Calculated properties

| crystal | space group | case | theory | result | experiment |
|---|---|---|---|---|---|
| Au5In2Bi2 | P-3m1 | - | MS-B86bl | volume 22.9 Å³/atom | - |
| Ca2AgAuAs2 | Pmma | - | PBEsol | calculated band gap 0.00 eV | - |
| In6N4PAs | P3m1 | (0001)-plane biaxial strain: +1% | PET-OMAD-S (machine-learned potential) | energy relative to the unstrained cell 1.810 meV/atom; mean in-plane stress, positive in tension 1.503 GPa | - |
| Ti3Ni4Ge4 | Immm | P = 3 GPa | r2SCAN | calculated band gap 0.00 eV | - |
| Fe5PtPdNi | Amm2 | (001)-plane biaxial strain: +0.5% | PBEsol | longest distance from Pt to its first shell of neighbours 2.617 Å; strain normal to the (001) plane -0.688 % | - |
| TaMnAl2 | P4/mmm | on the lattice of VMnAl2 | PBEsol | bulk modulus 198 GPa | - |
| NiPt | Pmma | P = 6 GPa | MS1 | density of states within about 0.2 eV of the Fermi level 0.636 states/eV per atom; mean Fermi velocity 4.022 10⁵ m/s; spin polarisation near the Fermi level -34.70 %; largest spin moment on one atom 1.114 μB | Ni0.5Pt0.5 (alloy, Fm-3m) at ambient pressure: ordered moment = 0.28 μB (for Ni, magnetic diffuse neutron scattering) |
| Ba2Ni4Zn3Ga | P-4m2 | fixed Ba2Au4Zn3Ga cell | PBEsol | density of states within about 0.2 eV of the Fermi level 0.593 states/eV per atom | - |
| dimolybdenum carbide (Mo2C) | Pnma | - | OFR2 | volume 12.3 Å³/atom | - |
| InSb4Se7 | P-3m1 | - | MS2 | density of states within about 0.4 eV of the Fermi level 0.246 states/eV per atom | - |
| Pt4Ni4Ga | I4/mmm | - | MACE-MPA-0 (machine-learned potential) | elastic constant C44 114.5 GPa; Poisson's ratio (Hill average) 0.335; longitudinal speed of sound in a polycrystal 4.674 km/s; transverse speed of sound in a polycrystal 2.327 km/s; elastic Debye temperature 327.2 K | - |
| ZrAl6 | Fm-3m | - | LDA | bulk modulus 92 GPa | - |
| Cu6BiSbSe8 | Amm2 | (001)-plane biaxial strain: +3.6% | PBEsol | volume 23.0 Å³/atom | - |
| ZnLuAlSe4 | I-4 | - | PBEsol | bulk modulus 23 GPa | - |
| LiP3O8 | C2/m | - | mBEEF | calculated band gap 5.63 eV | - |
| In4Ga3P6Sb | R3m | - | SevenNet-l3i5 (machine-learned potential) | volume 25.2 Å³/atom | - |